Simulation summary

Crystal	Space group	System	Functional	Remark	Result	experimental value
lead hafnium titanium oxide (Pb2HfTiO6)	Pmm2, #25	-	r2SCAN	-	cell volume per atom 13.6 Å³ per atom	-
AlBN2	Cm, #8	ε_[010] = +1.5%, uniaxial	PBEsol	-	cell volume per atom 8.7 Å³ per atom	-
GaAl2BN4	Pm, #6	-	AM05	-	hole effective mass (harmonic mean over directions) 0.593 m_0	-
tantalum vanadium oxide (Ta3VO10)	Pm, #6	-	HSE06	-	calculated E_gap 2.25 eV	-
BN	Fmm2	+1.2% uniaxial strain along [100]	HSE06	doubtful: it includes the strain energy of another functional's geometry	strain energy 6.982 meV per atom	-
CdHgSbCl	P3m1	at 0.5 GPa	optB86b-vdW	-	calculated E_gap 0.00 eV	-
SiGe	R-3m, #166	ε_[11-20] = -1%, uniaxial	Tersoff (force field)	-	cell volume per atom 21.2 Å³ per atom	-
antiperovskite Ca3PbO	Pm-3m, #221	-	PBEsol	-	volumetric mass density 5.161 g/cc; mean distance to the closest neighbouring atom 2.598 Å; lattice constant a 4.799 Å; mean distance d_avg of the 2 nearest atoms from the Ca site 2.399 Å	a = 4.85 Å (single crystal, 295 K, single-crystal X-ray diffraction)
Mn5O8	C2/m	-	LDA	-	maximum site-projected spin moment 3.788 μ_B	ordered moment = 3.8 μB (for Mn, give or take 0.2, the largest of three sites, at 9 K, by neutron diffraction, on a powder)
AlB7N8	P-6m2, #187	-	PBE+D3	-	cell volume per atom 10.1 Å³ per atom	-
InBNP	R3m	-	PBE	-	wavenumber of the lowest-lying optical phonon at the Brillouin zone centre (negative if imaginary) 141.6 cm⁻¹	-
intermetallic PdNi5Sn2	Pmm2, #25	applied [100]–[010] shear of +4.5%	rev-vdW-DF2	-	density of states within about 0.2 eV of the Fermi energy 0.671 states/eV per atom; strain energy 5.295 meV per atom; σ_shear 2.753 GPa	-